DFT results

Within r²SCAN, Zr2NbMoC3 [R3m] is found to have a volume of 13.1 Å³/atom.
In2PAs [P3m1] was studied in SevenNet-0 (machine-learned potential), where its volume equals 27.8 Å³/atom.
Within PBEsol, Ba2Mg3Si [R-3m] (remark: without LO-TO splitting) is found to have a highest zone-center phonon of 283 cm-1.
Within MACE-MPA-0 (machine-learned potential), Na3Ag3Sb2 [R-3m] (+1% uniaxial strain along [0001]) (remark: without LO-TO splitting) is found to have a highest zone-center phonon of 194 cm-1.
CdBe3Se3Te [R3m] was studied in PBEsol, where its elastic Debye temperature equals 307.5 K.
Ta2W2Ru [I4/mmm] was studied in optB86b-vdW, where its volume equals 16.2 Å³/atom.
Within PET-OMat-S (machine-learned potential), V3IrGeSi3 [R3] (on the lattice of Co3IrGeSi3) is found to have a lowest optical phonon at the zone centre (negative if imaginary) of 140.4 cm⁻¹.
Ga4Se3S [P63mc] (-1.2% biaxial strain in the (0001) plane) was studied in r2SCAN+D3(BJ), where its energy relative to the unstrained cell equals 2.880 meV/atom and its mean in-plane stress, positive in tension equals -1.649 GPa.
Within HSE06, SrSWO6 [P3] (remark: without LO-TO splitting) is found to have a highest zone-center phonon of 1039 cm-1.
Within MS0, La2AlGa [Amm2] (on the lattice of La2AlSi) is found to have a density of states within about 0.2 eV of the Fermi level of 0.829 states/eV per atom and a mean Fermi velocity of 2.568 10⁵ m/s.
Within PBEsol, NbV3Ni8 [Immm] is found to have a density of states within about 0.4 eV of the Fermi level of 0.762 states/eV per atom.
Ti4C2SbAs [P-6m2] (on the lattice of Sc4C2SbAs) was studied in HSE06, where its calculated band gap equals 0.00 eV.
Within PBEsol, ZnBi2SnO6 [R3] (remark: without LO-TO splitting) is found to have a highest zone-center phonon of 608 cm-1.
Within r²SCAN, BaPtGaSn2 [I4mm] is found to have a resistivity at 300 K of 26.1 μΩ cm.
GeSi4C5 [I-4] was studied in PBEsol, where its elastic constant C13 equals 132.8 GPa, its elastic constant C33 equals 377.7 GPa, its elastic constant C44 equals 231.3 GPa, its Poisson's ratio (Hill average) equals 0.173, its Vickers hardness (empirical estimate) equals 27.03 GPa and its longitudinal speed of sound in a polycrystal equals 10.88 km/s.
Within OFR2, NiNbAl2 [P4/mmm] is found to have a volume of 14.2 Å³/atom.
Sc4Zn3AgSn4 [Imm2] was studied in PET-OMAD-S (machine-learned potential), where its formation energy equals -0.49 eV/atom.
Within r²SCAN, monoclinic Cu2GeS3 [Cc] (-0.8% uniaxial strain along [001]) is found to have a calculated band gap of 0.45 eV. In the lab, unstrained Cu2GeS3 (Cc) shows a band gap of 1.65 eV (powder, 295 K, quantum-efficiency edge).
Within LDA, CuIn3Sb2S2 [P-4m2] (remark: without LO-TO splitting) is found to have a highest zone-center phonon of 274 cm-1.
Sc2YGaN4 [R3m] was studied in PBEsol, where its bulk modulus equals 200 GPa.
Within PBEsol, Pb5ZnS5Te [Cm] is found to have a lowest optical phonon at the zone centre (negative if imaginary) of 26.91 cm⁻¹.
trirutile magnesium tantalate (+0.8% uniaxial strain along [110]) was studied in r²SCAN, where its volume equals 11.5 Å³/atom. Measurements on unstrained MgTa2O6 (P42/mnm) find a volume of 11.38 Å³/atom (diffraction).
Sn7S5Se2 [R-3m] was studied in r2SCAN+SOC, where its volume equals 25.2 Å³/atom.
Within r²SCAN, LiS2 [P21/c] is found to have a lowest optical phonon at the zone centre (negative if imaginary) of -78.86 cm⁻¹.
BNbO4 [F-43m] (+1% biaxial strain in the (001) plane) was studied in PBEsol, where its lowest optical phonon at the zone centre (negative if imaginary) equals 54.87 cm⁻¹, its mean electronic relative permittivity equals 2.836, its long-wavelength refractive index (mean over directions) equals 1.684 and its birefringence (extraordinary less ordinary index) equals -0.018.
Within PET-OMat-S (machine-learned potential), CoAu5 [Cmmm] (remark: not the ground state; doubtful: it relaxed to a cell whose proportions differ from the given one's by over 8%) is found to have a formation energy of 0.12 eV/atom.
Within PBEsol, VHf2NbC4 [Pmmm] is found to have a density of states within about 0.2 eV of the Fermi level of 0.386 states/eV per atom, a shear modulus (Hill average) of 202.7 GPa, a Young's modulus (Hill average) of 488.1 GPa, a Poisson's ratio (Hill average) of 0.204, a longitudinal speed of sound in a polycrystal of 7.282 km/s and a transverse speed of sound in a polycrystal of 4.440 km/s.
K2Rb2SSe [P4mm] was studied in r²SCAN, where its electron effective mass equals 0.33 m_e.
Sr2CdBiSb [Cmc21] was studied in DD-RSH-CAM, where its calculated band gap equals 0.79 eV.
Within PBEsol, TaRh [P2/m] is found to have a formation energy of -0.46 eV/atom.
BaSi2 [P4332] (+0.5% uniaxial strain along [001]) was studied in HSE06, where its density equals 4.233 g/cm³, its mean distance to the nearest neighbour equals 2.755 Å, its shortest distance from Ba to its first shell of neighbours equals 3.376 Å, its longest distance from Ba to its first shell of neighbours equals 3.415 Å and its mean transverse strain equals -0.143 %. When unstrained BaSi2 (orthorhombic BaSi2 type, Pnma) is measured, the density is 3.68 g/cm³.
Within PBEsol, MnRuPtAl [F-43m] is found to have a formation energy of -0.51 eV/atom.